compound & space group & system & theory & remark & result & lab value \\
\hline
monoclinic U2SbAsSe2 & P2_1/m, monoclinic & (010) surface plane, film thickness 8.0 Å & PBEsol+SOC & doubtful: differences from other cells or methods may come from unequal k-meshes, smearings or other settings & magnetic moment 0.60 μ_B/atom & - \\
Hf2CrN3 & I4/mmm & (001) surface, 19.7 Å film & HSE06 & - & magnetic moment 0.52 μ_B/atom & - \\
Mo2RuNi & - & (100) slab, ~8 Å slab cut parallel to {110} of the tetragonal parent structure, with Cu occupying the outermost Ni sites & PBEsol & - & DOS near E_F (about ±0.2 eV) 0.957 states/eV per atom & - \\
monoclinic La3Y5Bi4As2Te2 & Cm, monoclinic & - & EV93 & - & DOS near E_F (about ±0.4 eV) 0.341 states/eV per atom & - \\
orthorhombic BeZn3O4 & Pmn2_1, orthorhombic & point defect Cd_{Zn} (site 2 of 2), 1 in every 12 substituted & HSE06 & doubtful: it includes the strain energy of another functional's geometry & substitutional energy 1.42 eV & - \\
orthorhombic MgPdNiO4 & Imma, orthorhombic & point defect Ir_{Pd}, 1 in every 4 substituted & PBEsol & - & DOS near E_F (about ±0.4 eV) 0.354 states/eV per atom; near-E_F spin polarization 38.29 %; M_tot per cell 6.473 Bohr magnetons; maximum atom-resolved spin moment 1.335 Bohr magnetons & - \\
NbMo15 & Pm-3m & neutral Nb-on-Mo antisite (site 2 of 4), 32-atom cell & PBEsol & - & DOS near E_F (about ±0.4 eV) 0.572 states/eV per atom & - \\
MnCo3B2 & Fmm2 & - & PBEsol & - & DOS near E_F (about ±0.4 eV) 0.873 states/eV per atom; near-E_F spin polarization -21.40 %; maximum atom-resolved spin moment 2.135 Bohr magnetons & - \\
tetragonal Co4Pt5Cu & P4/mmm, tetragonal & - & r2SCAN & - & E_form -0.16 eV atom⁻¹ & - \\
cubic AuInSb & F-43m, cubic & (110) surface plane, film thickness 4.7 Å & LDA & - & electron work function 4.70 eV & - \\
hexagonal Ca3BPO3 & P6_3/mmc, hexagonal & point defect Ge_{B}, 1 in every 6 substituted & r2SCAN & - & substitutional energy 4.55 eV & - \\
orthorhombic Ti3Co2Si3 & Cmcm, orthorhombic & - & HSE12s & - & DOS near E_F (about ±0.4 eV) 0.473 states/eV per atom & - \\
tetragonal Rb2TeCl2Br4 & I4/m, tetragonal & - & r2SCAN & - & computed E_g 2.26 eV & - \\
monoclinic CsTiTe2 & C2/c, monoclinic & - & PBEsol & doubtful: the gap is so narrow that the bands may be inverted & harmonic mean of the directional hole effective masses 2.926 m_e & - \\
BaPdGe2 & R-3m & - & MACE-MPA-0 (machine-learned potential) & without LO-TO splitting & top zone-centre optical mode 158 cm-1 & - \\
monoclinic LaY5Sb6 & C2/m, monoclinic & (010) surface plane, film thickness 19.6 Å & optPBE-vdW & - & electron work function 4.17 eV & - \\
orthorhombic BaCaSi & Pnma, orthorhombic & (010) surface plane, film thickness 12.5 Å & PBEsol & - & electron affinity (EA) 2.58 eV & - \\
tetragonal Zn2In3 & P4/mbm, tetragonal & (100) surface plane, film thickness 3.6 Å & r2SCAN+SOC & doubtful & DOS near E_F (about ±0.2 eV) 0.652 states/eV per atom & - \\
monoclinic Co3Ir3Cu2Al6 & Pm, monoclinic & - & HSE06 & doubtful: it includes the strain energy of another functional's geometry & excess enthalpy over a mechanical mixture of R3m Co3CuAl3 and R3m Ir3CuAl3 -35.13 meV/atom & - \\
Mg4In3Ga & P4/mmm & (110) surface, 4.5 Å film & LDA & - & computed E_g 0.00 eV & - \\
B7P4AsSb2 & Cm & neutral B vacancy (site 7 of 7), 42-atom cell & HSE06 & - & computed maximum gap around the Fermi energy 0.474 eV; computed E_gap (HOMO-LUMO) 0.000 eV & - \\
c-BAs & - & - & r2SCAN+rVV10 & - & computed maximum gap around the Fermi energy 1.334 eV; computed E_gap (HOMO-LUMO) 1.334 eV & band gap = 1.82 eV (cubic (zinc blende), single crystal, 300 K, UV-visible absorption) \\
Zr6CrN7 & R-3m & neutral Cr-on-Zr antisite (site 3 of 3), 42-atom cell, from the pure elements & r2SCAN+rVV10 & doubtful: it includes the strain energy of another functional's geometry & formation enthalpy 3.04 eV & - \\
tetragonal Ba3LaAg4 & P4/mmm, tetragonal & (110) surface plane, film thickness 8.3 Å & HSE06 & - & DOS near E_F (about ±0.2 eV) 0.843 states/eV per atom & - \\